Calculated properties

LAK predicts that AgCu₂N [P4/mmm] has a theoretical lowest direct bandgap of 0.490 eV. r2SCAN0 gives ScAl₂InO₆ [R3] a theoretical lowest direct bandgap of 6.247 eV. LDA gives cubic tungstia a theoretical lowest direct bandgap of 1.598 eV. Measurements on WO3 (P21/c) find a smallest direct gap of 3.5 eV (direct optical gap, photoelectrochemical). HSE06@PBE predicts that a sheet of Pt4Tl2Bi3Br3 has a theoretical lowest direct bandgap of 1.993 eV. HSE06@PBE predicts that CdMgC2S6 [R-3] (-0.5% biaxial strain in the (0001) plane) has a theoretical lowest direct bandgap of 2.221 eV. PBE0 gives TiSi₂GeO₈ [P1̄] (at p = 4 GPa) a theoretical lowest direct bandgap of 4.285 eV. HSE06@PBE predicts that Al₃P₂As [Imm2] (using the Ga₃P₂As cell parameters) has a theoretical lowest direct bandgap of 2.256 eV. SCAN gives ScAl₇N₈ [Cm] a theoretical lowest direct bandgap of 4.616 eV. GW (G0W0@PBE) gives Mg₃ZnO₄ [Pm3̄m] a theoretical lowest direct bandgap of 5.496 eV. HSE06 gives cubic lead hafnium oxide [Pm3̄m] a theoretical lowest direct bandgap of 3.531 eV. Experimentally, PbHfO3 (perovskite, Pbam) has a band gap of 3.4 eV (optical measurement). PBEsol gives Ga₂AlN₃ [P6₃mc] a theoretical lowest direct bandgap of 2.482 eV. As measured, Ga2AlN3 (alloy, P63mc) has a band gap of 4.09 eV (film, photoluminescence peak). LDA gives K₅AgSe₃ [P6̄2m] a theoretical lowest direct bandgap of 0.899 eV.